Simulation summary

crystal, symmetry, case, theory, remark, result, lab value
C6H6TlIO2, P-1, keeping the C6H6AlIO2 lattice, HSE06+D3, -, calculated bandgap 3.83 eV, -
Na2Ge2Se5, P21/c, -, HSE06 hybrid DFT, -, average distance from the Na site to the atoms in its nearest-neighbour shell 3.227 Å, -
AuCu2Sc4Zn, R-3m, -, GGA-PBEsol, -, formation energy from the elements -0.44 eV/atom, -
ClNaO2, Cmcm, -, GGA-PBEsol, without LO-TO splitting, top zone-centre optical mode 804 cm^-1, -
Bi2MoNi9, P4/mmm, -, v2-sregTM, -, DOS within ~0.4 eV of EF 0.901 states/eV per atom, -
Nb8Sn3AuC4, Imm2, at 1.5 GPa, r2SCAN meta-GGA, -, maximum distance from C to its first-shell neighbors 2.205 Å; volume strain εV -0.838 %, -
AlLaPbS4, P21/m, keeping the BaLaAlS4 lattice, r2SCAN meta-GGA, -, calculated bandgap 2.62 eV, -
stannite-type Cu2GeSe4Zn, -, -, HSE06 hybrid DFT, -, calculated min. direct gap 0.822 eV, "Cu2GeSe4Zn (I-4): band gap = 1.38 eV (powder, diffuse reflectance)"
RuSi3Zr3, C2/m, -, PBEsol+DMFT, -, long-time d-shell moment in the paramagnet (maximum over sites) 0.078 μB; maximum short-time (τ = 0) d-shell moment 1.446 μB; quasiparticle mass enhancement 1.033, -
BiInZr4, Cmmm, (100) plane strained biaxially by +1%, MVS, -, DOS within ~0.2 eV of EF 0.571 states/eV per atom, -
ordered Sc0.6Ga0.4N, I-4m2, -, SCAN+rVV10, -, hole eff. mass (directional harmonic avg.) 1.070 mₑ, -
AlIn5P6, P31m, -, GGA-PBEsol, -, transverse sound velocity vt of the polycrystalline aggregate 2.749 km/s; ΘD (elastic) 314.6 K, -
C4H3BrN2, P21/c, under an applied pressure of 2 GPa, rVV10, without LO-TO splitting, top zone-centre optical mode 3106 cm^-1, -
Cd2Hg2MgTe5, I-4m2, -2% strain applied along the [001] axis, DFT-LDA, doubtful: the gap is so narrow that the bands may be crossed or inverted, calculated min. direct gap 0.131 eV, -
Rh21CoPt2, Immm, -, r2SCAN meta-GGA, -, density ρ 13.12 g/cc; mean distance to the closest neighbouring atom 2.666 Å; lattice parameter a 5.384 Å; unit-cell edge length b 7.600 Å; unit cell dimension c 16.14 Å; Co-site bond length averaged over the 12 nearest neighbours 2.656 Å, -
BeMg4Se5, I-4, -, PBEsol+D3(BJ), -, formation energy from the elements -1.07 eV/atom, -